Computed values

With B3LYP, we obtain for orthorhombic YNiC2 in Amm2, orthorhombic a volume per atom of 12.4 A^3/atom.
Calculations on anduoite (ruthenium diarsenide) with PBE yield a volume per atom of 17.2 A^3/atom. In the lab, it shows a volume of 16.61 Å³/atom (diffraction).
Calculations on hcp hafnium with B3LYP yield a B0 of 109 GPa. When it is measured, the bulk modulus is 109 GPa (hcp, polycrystal, 298 K).
With rev-vdW-DF2, we obtain for monoclinic nickel phosphorus trisulfide (NiPS3) in C2/m, monoclinic a theoretical Eg (direct) of 0.64 eV. Measurements on it find an optical gap of 1.6 eV (monoclinic).
Calculations on spinel CdIn2O4 in Fd-3m (on the r2SCAN structure) with LC-ωPBE yield a theoretical energy band gap of 7.82 eV.
With BEEF-vdW, we obtain for Heusler Pd2TiSn in Fm-3m, cubic a ΔHf of -0.56 eV per atom.
Calculations on Be3Al2Si6O18 in P6/mcc with RPBE yield a theoretical Eg (direct) of 5.38 eV. In experiments on it, the band gap is 8.9 eV (single crystal, 300 K, estimate from VUV reflection and luminescence excitation spectra).
Calculations on 6H-perovskite Ba3MgSb2O9 with r²SCANh yield a volume per atom of 14.2 A^3/atom. Measurements on it find a volume of 14.21 Å³/atom (diffraction).
With PBE, we obtain for bixbyite dysprosium oxide a ΔHf of -3.57 eV per atom. Experimentally, Dy2O3 (Ia-3) has a formation enthalpy of -1865 kJ/mol (C-type (bcc), 298.15 K).
With r²SCAN+D3, we obtain for δ′-LiAl3 in Pm-3m, cubic a ΔHf of -0.09 eV per atom.
Calculations on alpha-iron tetraphosphide in P21/c, monoclinic with PBE+U yield a lattice constant a of 4.658 angstrom, a b-axis lattice constant of 13.737 angstrom, a cell parameter along the c axis of 7.052 angstrom and a lattice parameter β of 101.53 deg.
With PBE0, we obtain for beta-ferrous sulfate a lattice constant a of 8.726 angstrom, a b-axis lattice constant of 6.852 angstrom and a cell parameter along the c axis of 4.833 angstrom. When FeSO4 (Pnma) is measured, a = 8.704, b = 6.801, c = 4.787 Å (293 K, diffraction, on the paper's own axes).